Computed values

Sr2LaBiO6 [R-3] was studied in r2SCAN meta-GGA, where its volume equals 16.2 Å³ per atom.

SnPb3STeSe2 [Pmm2] (+2% uniaxial strain along [100]) was studied in DFT (PBEsol), where its volume equals 28.9 Å³ per atom.

Within HISS, LuScAl4S8 [C2/m] is found to have a volume of 19.4 Å³ per atom.

Within PET-OMat-S (machine-learned potential), Sn2AsS [R-3m] (-1.2% uniaxial strain along [11-20]) is found to have a volume of 24.3 Å³ per atom.

TiNbSi4C6 [Pmm2] was studied in MACE-MPA-0 (machine-learned potential), where its volume equals 11.5 Å³ per atom.

Ta2V3Ge [R-3m] was studied in MACE-MPA-0 (machine-learned potential), where its volume equals 15.1 Å³ per atom.

Co2AlNi2 [C2/m] was studied in SevenNet-0 (machine-learned potential), where its volume equals 11.2 Å³ per atom.

Within SCAN+rVV10, SiMoO5 [C2/c] is found to have a volume of 12.2 Å³ per atom.

Ba2LaTaO6 [R-3] (-2.4% biaxial strain in the (10-10) plane) was studied in DFT (PBEsol), where its volume equals 15.5 Å³ per atom.

Within PET-OMat-S (machine-learned potential), wurtzite AlP (-0.8% biaxial strain in the (0001) plane) is found to have a volume of 20.6 Å³ per atom.

AlIn2As3 [P6_322] was studied in PET-OMAD-S (machine-learned potential), where its volume equals 21.5 Å³ per atom.

Within LAK, Pd2PtIn3 [P-3m1] is found to have a volume of 18.9 Å³ per atom.

Within DFT (PBEsol), MnSnBr6 [R-3] is found to have a volume of 27.8 Å³ per atom.

RbNa2AgS2 [Pnnm] was studied in DFT (PBEsol), where its volume equals 27.4 Å³ per atom.

Li7O2Cl3 [I4/mmm] (at 1.5 GPa) was studied in rSCAN, where its volume equals 12.0 Å³ per atom.

ZnCdSSe [Pmm2] was studied in DFT (PBEsol), where its volume equals 23.4 Å³ per atom.

Within r²SCAN+rVV10, ScSiTe3 [P-31m] is found to have a volume of 30.7 Å³ per atom.

Within DFT (PBEsol), Ta3NbC2N2 [Pmm2] is found to have a volume of 11.0 Å³ per atom.

SrPb5Se6 [C2/m] (at 1.5 GPa) was studied in DFT (PBEsol), where its volume equals 28.0 Å³ per atom.

Within optPBE-vdW, BaAg3Pb [Fmm2] is found to have a volume of 28.1 Å³ per atom.

Within vdW-DF, SnS [Cmc21] (at 4 GPa) is found to have a volume of 25.0 Å³ per atom. Experimentally, SnS (Pnma) at ambient pressure has a volume of 24.54 Å³/atom (diffraction).

Within DFT (PBEsol), Cd3HgSn4S4 [Cm] (remark: doubtful: the cells may differ in a second way, such as a distortion that only some of them made, so their differences needn't come from the stated change) is found to have a volume of 24.2 Å³ per atom.

Ni2Au [Fd-3m] was studied in r2SCAN meta-GGA, where its volume equals 12.6 Å³ per atom.

Within r2SCAN meta-GGA, NbIrSn [F-43m] is found to have a volume of 19.9 Å³ per atom.